compound, space group, case, theory, remark, result, experiment
Ag₂ZnSiSSe₃, "Cm, #8", on the lattice of Ag2CdSiSSe3, MACE-MPA-0 (machine-learned potential), -, arithmetic mean of the Voigt and Reuss shear moduli 15.34 GPa; Young's modulus (Voigt–Reuss–Hill average) 40.50 GPa; Poisson's ratio (Hill) 0.320; isotropic aggregate V_P 3.525 km s⁻¹; S-wave velocity of the polycrystalline material 1.815 km s⁻¹; Debye temperature derived from elastic moduli 204.9 K, -
Au₃AgIn₃Sb₂, "I-4m2, #119", -, r2SCAN+SOC, -, "near-Fermi-level density of states (DOS, window half-width ≈ 0.2 eV) 0.284 states/eV per atom", -
Ca2AgAuAs2, P-6m2, -, PBEsol, -, ΔH_f -0.82 eV per atom, -
ordered Hf₂.₅Zr₀.₅N, "C2, #5", -, r2SCAN, -, "near-Fermi-level density of states (DOS, window half-width ≈ 0.2 eV) 0.638 states/eV per atom", -
Mn₆ZnSn, "Pm, #6", at 2 GPa, HSE06, "doubtful: the cells may be in different spin or electronic states, so their differences needn't come from the stated change", magnetic moment 0.15 μB per atom, -
SiP₂O₆F₂, "P-3, #147", -0.75% biaxial strain in the (0001) plane, r2SCAN+D3(BJ), doubtful, directionally averaged hole effective mass (harmonic mean) 2.697 m_e, -
Nb3Au, Pm-3n, -0.75% uniaxial strain along [001], optB88-vdW, -, "near-Fermi-level density of states (DOS, window half-width ≈ 0.2 eV) 1.456 states/eV per atom", -
K3Ag2AuAs2, P21/m, -, PET-OMat-S (machine-learned potential), -, arithmetic mean of the Voigt and Reuss shear moduli 8.52 GPa; Young's modulus (Voigt–Reuss–Hill average) 22.59 GPa; largest normal-mode wavenumber at the simulation cell's Brillouin-zone center 224.4 cm⁻¹; energy relative to the C2/m ordering 3.752 meV/atom; Poisson's ratio (Hill) 0.326; isotropic aggregate V_P 2.603 km s⁻¹, -
ScGaCl6, C2, -, TM, -, E_onset (α = 10 μm⁻¹) 3.750 eV; optical reflectivity at a wavelength of 589 nm 11.43 %; real part of the complex refractive index at 589 nm 2.022; imaginary part of the refractive index at 589 nm 0.000; real part of the complex refractive index at 193 nm 2.250; imaginary part of the refractive index at 193 nm 1.070, -
MgZn₂HgSe₄, "C2, #5", -, PET-OMAD-S (machine-learned potential), -, cell volume per atom 24.7 Å³/atom, -
zinc-blende magnesium sulfide, -, -, r2SCAN, doubtful: two programs disagree under PBEsol; without LO-TO splitting, highest optical phonon frequency at Γ 336 cm⁻¹, MgS (Fm-3m): highest zone-centre phonon 240 cm⁻¹ (infrared spectroscopy)
LaYMn₄Si₄, "Cmmm, #65", -, PBEsol, -, isotropic aggregate V_P 6.231 km s⁻¹; S-wave velocity of the polycrystalline material 3.502 km s⁻¹; Debye temperature derived from elastic moduli 462.4 K, -